Calculated properties

Crystal & Space group & System & Theory & Calculated E$_{gap}$ [eV] & lab value \\
\hline
NiRhAl$_2$ & No. 123 & - & PBE+SOC & 0.00 & - \\
WSTe & No. 216 & in the ReSTe lattice & HSE & 0.00 & - \\
wurtzite BeS & - & - & HSE & 4.61 & BeS (F-43m): band gap 5.5 eV \\
RbYS$_2$ & No. 166 & +1.6% (0001) biaxial strain, out-of-plane dimension fixed & GGA-PBE & 2.38 & RbYS2 (R-3m): band gap 4.04 eV (doped, band edge in photoluminescence excitation) \\
AlBP2 & P3m1 & - & HSE06@PBE & 1.09 & - \\
Cu$_2$ScGaO$_4$ & No. 166 & 2/2 SL & optB88-vdW & 1.02 & - \\
beta-NaN$_3$ & - & - & HSE06@PBE & 5.29 & - \\
AlBNP & No. 156 & under uniaxial strain of +1% in the [11$\bar{2}$0] direction & GGA-PBEsol & 1.14 & - \\
LuCu$_2$Si$_2$ & No. 139 & in the CaCu$_2$Si$_2$ lattice & rev-vdW-DF2 & 0.00 & unstrained LuCu2Si2 (I4/mmm): band gap 0 eV (a metal, no gap) \\
Rb$_3$KBr$_4$ & No. 221 & - & GGA-PBE & 4.20 & - \\
LiBeSb & No. 129 & - & GW (G₀W₀@PBE) & 1.21 & - \\
SrCa$_3$O$_4$ & No. 221 & - & GGA-PBE & 3.35 & - \\
SiSn & P63mc & +2.25% biaxial strain in the (0001) plane, other dimensions held & PBE0 & 1.16 & - \\
CdCl2-type CdBr$_2$ & - & +4.5% uniaxial deformation along [11$\bar{2}$0], cell otherwise fixed & LDA & 2.47 & unstrained CdBr2 (R-3m): band gap 4.5 eV \\
3C-SiC & No. 216 & -3.6% (001) biaxial strain, out-of-plane dimension fixed & GW (G₀W₀@PBE) & 1.98 & unstrained SiC (β, sphalerite, F-43m): band gap 2.3 eV (298 K) \\
rock-salt BaTe & Fm-3m & - & mBJ & 2.25 & - \\
InP & - & pressure: 6 GPa & r2SCANh & 2.06 & InP (cubic (-43m), F-43m) at ambient pressure: band gap 1.35 eV \\
2H-ScCuO$_2$ & - & - & HSE & 3.89 & ScCuO2 (phase not stated): optical gap 3.3 eV \\
t-LaVO$_4$ & - & - & HSE & 4.50 & LaVO4 (P21/c): optical gap 3.4 eV (roughly, from a Tauc plot that assumes an indirect gap, at room temperature, by diffuse reflectance, on a polycrystal) \\
HfTi$_2$CN$_2$ & No. 164 & - & WC & 0.00 & - \\
CaGaSiH & P3m1 & -3% biaxial strain in the (0001) plane & GGA-PBEsol & 0.22 & - \\
cristobalite-type BPO$_4$ & No. 82 & +1.5% (001) biaxial strain, out-of-plane dimension fixed & GGA-PBEsol & 7.25 & - \\
GaBAsSb & R3m & +1.6% biaxial strain in the (0001) plane & GGA-PBEsol & 0.62 & - \\
InAl$_2$P$_2$As & No. 156 & - & revPBE & 1.47 & - \\
ScInGaN$_3$ & No. 156 & (0001)-plane biaxial strain: +1.5% & HSE & 2.69 & - \\
L12 ZrIr$_3$ & No. 221 & - & WC & 0.00 & - \\
niningerite (MgS) & - & (001)-plane biaxial strain: +1% & RPBE & 2.77 & - \\
AlBN$_2$ & No. 115 & (001)-plane biaxial strain: +3% & LDA & 2.75 & - \\
KTaS$_3$ & No. 221 & - & WC & 0.00 & - \\
antifluorite K$_2$Te & - & pressure: 4.5 GPa & revTPSS & 2.88 & - \\
Cd4TeS3 & Cm & - & GGA-PBEsol & 0.35 & - \\
CaGeO3 & R-3c & - & GGA-PBEsol & 2.86 & - \\